When Cs3LiBSe4 (space group P-1) is calculated with PBE, the magnetization M is 0.0 μB/atom.
When Sc2ZrGe2 (space group No. 127) is calculated with r2SCAN, the magnetization M is 0.0 μB/atom.
When Li4CrO4 (space group No. 63) is calculated with r2SCAN (remark: the magnetic order is undecided), the magnetization M is 0.0 μB/atom.
We ran r2SCAN on ScMnBi2 (space group No. 58) and found that its magnetization M is 1.0 μB/atom.
When Zn3MnO4 (space group P3m1) is calculated with r2SCAN+U+rVV10, the magnetization M is 0.0 μB/atom.
We ran r2SCAN on ZnGaHfN3 (space group No. 160) and found that its magnetization M is 0.0 μB/atom.
We ran PBE on IrCuB (space group Fdd2) and found that its magnetization M is 0.0 μB/atom.
When CdCl2 (space group No. 186) is calculated with r2SCAN+rVV10, the magnetization M is 0.0 μB/atom.
When Li2CrSe2 (space group I-42d) is calculated with r2SCAN+rVV10, the magnetization M is 0.8 μB/atom.
When defect chalcopyrite CdGa2S4 (space group No. 82) is calculated with PBE, the magnetization M is 0.0 μB/atom.
When CuMn2(HAsO4)2(OH)2 (space group No. 14) is calculated with r2SCAN, the magnetization M is 0.0 μB/atom.
When TaMn6Ir6 (space group No. 65) is calculated with r2SCAN, the magnetization M is 0.0 μB/atom.
When NaFeO2 (space group No. 92) is calculated with r2SCAN+U, the magnetization M is 0.0 μB/atom. Measurements on NaFeO2 (R-3m) find a saturation moment per atom of 1.25 μB (in a saturating field, pulsed-field magnetization to 25 T).
We ran r2SCAN on MnOs3 (space group Pmma) and found that its magnetization M is 0.0 μB/atom.
When KCo2O3 (space group No. 4) is calculated with r2SCAN+U+rVV10, the magnetization M is 0.0 μB/atom.
When Ac3Pt4Ge4 (space group No. 12) is calculated with r2SCAN, the magnetization M is 0.0 μB/atom.
When Ra2BiInO5 (space group Cc) is calculated with r2SCAN, the magnetization M is 0.0 μB/atom.
We ran r2SCAN on BaGa2Te4 (space group No. 97) and found that its magnetization M is 0.0 μB/atom.
We ran r2SCAN on VCoOsZn (space group No. 129) and found that its magnetization M is 0.0 μB/atom.
When Ra2BiTaO6 (space group No. 139) is calculated with HSE06, the magnetization M is 0.0 μB/atom.
When Li4AgI5 (space group No. 9) is calculated with PBE, the magnetization M is 0.0 μB/atom.
When Zr2Ni6Zn (space group C2/m) is calculated with r2SCAN, the magnetization M is 0.0 μB/atom.
When Li3V6O13 (space group No. 8) is calculated with r2SCAN+U (remark: the magnetic order is undecided), the magnetization M is 0.3 μB/atom.
We ran PBE on LiInS2 (space group No. 155) and found that its magnetization M is 0.0 μB/atom.
We ran PBE on thiospinel CuFeCr4S8 and found that its magnetization M is 0.5 μB/atom. Measurements on Fe0.5Cu0.5Cr2S4 (alloy, cation-ordered spinel, F-43m) find a saturation moment per atom of 0.247 μB (298 K, room temperature, not low-temperature saturation, vibrating sample magnetometer).
When TiTa2S6 (space group No. 162) is calculated with r2SCAN+rVV10, the magnetization M is 0.0 μB/atom.
We ran r2SCAN on CuNiO2 (space group No. 152) (remark: the magnetic order is undecided) and found that its magnetization M is 0.0 μB/atom.
When RaCdSiTe4 (space group No. 3) is calculated with HSE06+D3, the magnetization M is 0.0 μB/atom.
We ran r2SCAN on PtRuF6 (space group No. 148) and found that its magnetization M is 0.0 μB/atom.
When CuPtF6 (space group No. 87) is calculated with r2SCAN, the magnetization M is 0.1 μB/atom.
When RbNi2Te2 (space group No. 139) is calculated with r2SCAN+rVV10 (remark: the magnetic order is undecided), the magnetization M is 0.3 μB/atom.
When naldrettite (Pd2Sb) is calculated with r2SCAN, the magnetization M is 0.0 μB/atom.